First-principles data

According to r²SCAN, Re2Hf2SiH5 (space group P4/nmm) has a mass density of 13.29 g/cc, an energy above the convex hull of competing phases of 125 meV/atom, a cohesive energy of 4.70 eV atom⁻¹ and an electronic density of states at the Fermi level N(EF) of 0.32 per eV per atom.
According to HSE, Al3La2Br15 (space group R32) has a calculated band gap Eg of 4.98 eV.
According to GGA-PBE, YO(OH) (space group Pca21) has a mass density of 4.62 g/cc, an energy above the convex hull of competing phases of 21 meV/atom and a cohesive energy of 5.80 eV atom⁻¹.
At the r²SCAN+rVV10 level, Zn2MgP2 (space group P42/nmc) shows a cell volume per atom of 19.4 Å^3/atom.
At the r²SCAN level, Mn6Na5Sb4As2 (space group Cm) shows a net spin moment of 0.00 Bohr magnetons per atom.
At the r²SCAN level, LuYbNaF6 (space group P3) shows a net spin moment of 0.00 Bohr magnetons per atom.
According to r²SCAN+U, FeNiNa2O4 (space group P2/c) has a calculated direct band gap of 0.97 eV.
According to r²SCAN, AgCs2SbI6 double perovskite has a calculated band gap Eg of 0.61 eV.
According to r²SCAN, Eu4N3Cl (space group R-3m) has a rigidity modulus of 42 GPa and a Young's modulus of 108 GPa.
At the r²SCAN+U level, Fe6O5Cl8 (space group Cm) shows a mass density of 2.79 g/cc.
At the r²SCAN level, MnLi2S2 (space group I212121) shows a lowest energy among non-FM spin configurations, referenced to FM of -123 meV per magnetic atom.
According to r²SCAN, ReBaF6 (space group R-3) (remark: the magnetic order is undecided) has a net spin moment of 0.00 Bohr magnetons per atom.
In experiments on AgSbTe2 (P4/mmm), the volume is 27.91 Å³/atom (293 K, diffraction). According to r²SCAN, L11 AgSbTe2 has a cell volume per atom of 28.4 Å^3/atom.
At the r²SCAN level, Th3O4NH (space group I-4m2) shows a rigidity modulus of 89 GPa and a Young's modulus of 228 GPa.
According to GGA-PBE, BiLuBa2O6 (space group R-3) has a mass density of 7.87 g/cc, an energy above the convex hull of competing phases of -80 meV/atom and a cohesive energy of 5.33 eV atom⁻¹.
At the r²SCAN level, InGdSr2Te4 (space group I4/mmm) shows a maximum magnetic moment on an individual atom of 7.06 Bohr magnetons, a Js of 0.00 T and a lowest energy among non-FM spin configurations, referenced to FM of -8 meV per magnetic atom.